When the (110) zinc-blende CdS surface (d_slab = 12.4 Å) is calculated with HSE06, the electron affinity is 4.03 eV. When CdS (P63mc) is measured, the electron affinity is 4.5 eV.
We ran PBE on the (11-20) delafossite AgRhO2 surface (d_slab = 9.3 Å) and found that its electron affinity is 4.40 eV.
When a free-standing 2D crystal of BN (P-6m2) (3L) is calculated with HSE06@PBE, the electron affinity is 0.83 eV. As measured, BN (cubic, F-43m) has an electron affinity of -0.3 eV.
When the (11-20) SnSi2CGe2 surface (P3m1) (d_slab = 3.8 Å) is calculated with PBEsol+D3(BJ), the electron affinity is 4.31 eV.
We ran PW91 on the (10-10) surface of alpha-quartz SiO2 (P3121) (10.0 Å film) and found that its electron affinity is 4.07 eV. As measured, SiO2 (amorphous) has an electron affinity of 0.9 eV (300 K, approximate).
When a free-standing 2D crystal of GeSb2Se2Te2 (R3m) (1L nanosheet) is calculated with HSE06 (remark: doubtful), the electron affinity is 5.58 eV.
When the (100) surface of SnO2 (I4/m) (5.4 Å film) is calculated with PBE+D3, the electron affinity is 7.04 eV. Measurements on SnO2 (P42/mnm) find an electron affinity of 5 eV.
When the (11-20) CaZn2Sb2 surface (P-3m1) (d_slab = 6.6 Å) is calculated with LDA, the electron affinity is 3.90 eV.
When a free-standing 2D crystal of rhombohedral Bi2Se3 (R-3m) (2L) is calculated with PBE+D3(BJ), the electron affinity is 5.09 eV.
We ran WC on the (001) rock-salt AgCl surface (Fm-3m) (d_slab = 8.2 Å) and found that its electron affinity is 4.42 eV. When AgCl (Fm-3m) is measured, the electron affinity is 3 eV.
When the (010) AlNbO4 surface (Pbcn) (d_slab = 5.6 Å) is calculated with PBE0, the electron affinity is 2.69 eV.
We ran PBEsol on the (010) Ga3Sb2P surface (Imm2) (d_slab = 12.5 Å) and found that its electron affinity is 4.30 eV.
When the (001) ordered Rb0.5Li0.5F surface (C2/c) (d_slab = 3.9 Å) is calculated with HSE06@PBE, the electron affinity is 0.86 eV.
When the (110) rock-salt NaCl surface (Fm-3m) (d_slab = 8.0 Å) is calculated with r2SCAN, the electron affinity is 1.57 eV. Experiment gives NaCl (Fm-3m) an electron affinity of 0.8 eV (published photoelectric threshold minus luminescence-excitation gap).
When the (010) ordered Ga0.75Al0.25As surface (Cm) (d_slab = 10.2 Å) is calculated with HSE06@PBE, the electron affinity is 3.97 eV.
We ran PBE+D3(BJ) on a free-standing 2D crystal of TaIrS4 (Pmn2_1) (2L) (remark: doubtful) and found that its electron affinity is 5.33 eV.
When a free-standing 2D crystal of TiZrSnS6 is calculated with rev-vdW-DF2, the electron affinity is 5.76 eV.
We ran LDA on a free-standing 2D crystal of tungstenite (WS2) (P6_3/mmc) (1L nanosheet) and found that its electron affinity is 4.00 eV. When WS2 (R3m) is measured, the electron affinity is 3.62 eV (film, 1 layer, inverse photoemission with UPS).
We ran PBE on a (100)-oriented film of MgSiO3 (thickness t ≈ 12 Å (ordered-cell indices)) and found that its electron affinity is 3.10 eV.
When a free-standing 2D crystal of GeSb2Se4 (R3m) (1L nanosheet) is calculated with optB88-vdW (remark: doubtful), the electron affinity is 5.10 eV.
We ran PBE0@PBE on a free-standing 2D crystal of MoSe2 and found that its electron affinity is 3.22 eV.
We ran PBEsol on a Va(S)^{0} center (next to 2 Sn and 1 Zr) in a sheet of ZrSn2S6 (27-atom simulation cell) and found that its electron affinity is 5.45 eV.
We ran PBE on the (010) H-LaBO3 surface (d_slab = 5.1 Å) and found that its electron affinity is 2.88 eV.
When a free-standing 2D crystal of Bi2Sb2S3Te3 is calculated with LDA (remark: doubtful), the electron affinity is 5.21 eV.
We ran PBE+D3(BJ) on a sheet of BiSb3Se2Te4 (Cm) (1 layer) and found that its electron affinity is 4.29 eV.
We ran HSE06@PBE on the (11-20) ordered Sr0.5Ca0.5Br2 surface (R-3m) (d_slab = 5.2 Å) and found that its electron affinity is 2.03 eV.
When a (100) film of RbGaF4 (about 7 Å thick (on the ordered crystal's own axes), with Br for the outermost F) is calculated with HSE06@PBE, the electron affinity is 2.33 eV.
When the (100) tetragonal Cu2CdGeSe4 surface (d_slab = 5.7 Å) is calculated with PBEsol, the electron affinity is 4.46 eV.
When the (110) ZrSiO4 surface (F-43m) (d_slab = 8.8 Å) is calculated with r2SCAN, the electron affinity is 4.59 eV.
We ran PBE+D3(BJ) on a free-standing 2D crystal of SnPt3S8 (P-3m1) (2L) and found that its electron affinity is 4.93 eV.
We ran PBEsol on the (11-20) SrZn2AsSb surface (P3m1) (d_slab = 8.7 Å) and found that its electron affinity is 3.14 eV.
When a sheet of Ga2TeSe (R3m) (3 layers) is calculated with r2SCAN (remark: doubtful), the electron affinity is 3.71 eV.